DFT results

AgBaS3Sc in P21/m, #11 was studied in r2SCAN + SOC (remark: The undoped crystal's own electrons and holes change the coefficient by 10 μV/K or more up to 10¹⁸ per cm³ at 900 K, and the second set's often at heavier doping and lower temperature too. Those values hang on the gap, and on giving electrons and holes the same relaxation time. r2SCAN usually makes a gap too narrow. HSE06 gives these bands a gap of 1.66 eV), where its intrinsic carrier concentration at 600 K equals 3e+15 cm^-3 and its intrinsic carrier concentration at 900 K equals 1.7e+17 cm^-3.
Within r2SCAN, CHf3Zn3 in Fd-3m, #227 is found to have a slope of ω(P) for the highest-energy phonon of 3.5 cm-1/GPa, a γi of the highest-frequency mode of 0.85, a lowest Grüneisen parameter among modes from 50 cm-1 upward of 0.7 and a B of 144 GPa.
Electrons as charge carriers in In2S7Sn3 in P21/m, #11 was studied in HSE06 + SOC, where its S (600 K, doping 1e+18 cm⁻³) equals -622 uV/K, its S (600 K, doping 1e+19 cm⁻³) equals -425 uV/K, its S (600 K, doping 1e+20 cm⁻³) equals -235 uV/K and its S (600 K, doping 1e+21 cm⁻³) equals -77 uV/K.
Ag2BaTe2 in Pnma, #62 was studied in r2SCAN+rVV10 and r2SCAN, where its strongest infrared line wavenumber equals 112 cm⁻¹, its integrated intensity of the strongest infrared absorption band equals 174 km/mol, its sum of IR intensities equals 544 km/mol and its max. polar LO freq. equals 143 cm⁻¹.
rock-salt potassium chloride was studied in HSE06, where its high-frequency dielectric constant ε∞ equals 2.24, its refractive index (RI) equals 1.50, its linear birefringence equals 0.000, its sub-bandgap reflectance equals 0.040 and its αe equals 4.24 Å³ per formula unit. Measurements on it find an electronic permittivity of 2.1 (NaCl type, infrared reflectivity oscillator fit) and a refractive index of 1.46 (mid-IR optics).
Free holes in AgO8P2Sb in P-3, #147 was studied in HSE06 + SOC, where its S (600 K, doping 1e+18 cm⁻³) equals 786 uV/K, its S (600 K, doping 1e+19 cm⁻³) equals 588 uV/K, its S (600 K, doping 1e+20 cm⁻³) equals 391 uV/K and its S (600 K, doping 1e+21 cm⁻³) equals 208 uV/K.
Ba6PdS5 in C2/m, #12 (T/K = 300) was studied in r2SCAN+rVV10, where its 3rd-order/2nd-order force ratio in percent for thermal displacements with classical statistics equals 20 and its four-phonon scattering as a percentage of all scattering of heat-carrying phonons equals 7.
Within r2SCAN+U, CaMoO3 in P21/c, #14 is found to have a mean atomic volume of 12.0 Å^3/atom. Experiment gives CaMoO3 (Pnma) a volume of 11.84 Å³/atom (diffraction).